DFT results

| Crystal | Symmetry | Case | Theory | Remark | Result | measured |
|---|---|---|---|---|---|---|
| Tl2GeF6 | Fm-3m | - | LDA | - | computed width of the largest electronic gap close to EF 4.557 eV; computed energy gap between occupied and unoccupied states 4.557 eV | - |
| BaOsF6 | R-3m | - | SevenNet-l3i5+D3(BJ) (machine-learned potential) | - | isotropic shear modulus μ (Hill approximation) 17.81 GPa; aggregate Young's modulus Y (VRH) 47.71 GPa; elastic tensor component C11 70.34 GPa; elastic tensor component C12 37.24 GPa; elastic tensor component C13 33.05 GPa; elastic tensor component C33 101.2 GPa | - |
| (001) ZrBi surface | P2_13 | t_film = 5.8 Å | HSE06 | doubtful | vacuum work function 4.42 eV | - |
| Y5ScAs3Te3 | Cm | - | r2SCAN | - | computed bandgap 0.00 eV | - |
| FePt2Au | - | (11-20) thin film, ca. 8 Å thick | PBEsol | - | length of lattice vector a 4.769 Å; lattice parameter b 9.163 Å; average nearest-neighbor distance ⟨dNN⟩ 2.577 Å; thickness d from the bottommost to the topmost atom 7.066 Å | - |
| Ca2SnS4 | Pbam | - | sX-LDA | - | computed bandgap 1.34 eV | Ca2SnS4 (orthorhombic): band gap 2.32 eV |
| ScFeCo2C | P4/mmm | neutral C vacancy, 30-atom cell, from the pure elements | LDA | doubtful: it includes the strain energy of another functional's geometry | defect formation enthalpy ΔHf 2.33 eV | - |
| Zr2Zn3 | Cmcm | - | PBEsol | - | lowest optical-branch frequency at the BZ center (negative for an imaginary mode) 58.40 cm^-1 | - |
| InGa2Al4P7 | Imm2 | neutral Ga vacancy (site 1 of 2), 28-atom cell | HSE06 | - | computed width of the largest electronic gap close to EF 0.982 eV; computed energy gap between occupied and unoccupied states 0.000 eV | - |
| (311) L12 VPt3 surface | - | t_film = 3.5 Å | MEAM (force field) | - | surface formation energy 2.38 J m-2 | - |
| Th4Cu3AgAs4O4 | I-42m | - | PBEsol | - | volume 16.5 Å³ per atom | - |
| Sn2Ge6Se6TeS | Imm2 | - | HSE06 | - | formation enthalpy -0.18 eV/atom | - |
| U2Rh2In | P4/mbm | - | LDA | - | computed bandgap 0.00 eV | band gap 0 eV (a metal, no gap) |
| KCuC2 | P4_2/mmc | rubidium-on-potassium substitution, 1-in-8 replacement | RS-DDH | - | computed width of the largest electronic gap close to EF 3.854 eV; computed energy gap between occupied and unoccupied states 3.854 eV | - |
| Nb6FeSn | Pm-3 | aluminum-on-tin substitution, 1-in-4 replacement | r2SCAN | - | electronic DOS in a window of about ±0.4 eV centered on the Fermi energy 0.927 states/eV per atom | - |
| CsAuTe | Pmma | neutral cesium-on-gold antisite, 24-atom host supercell, chemical potentials taken from the elemental phases | r²SCAN+D4 | - | defect formation enthalpy ΔHf -0.39 eV | - |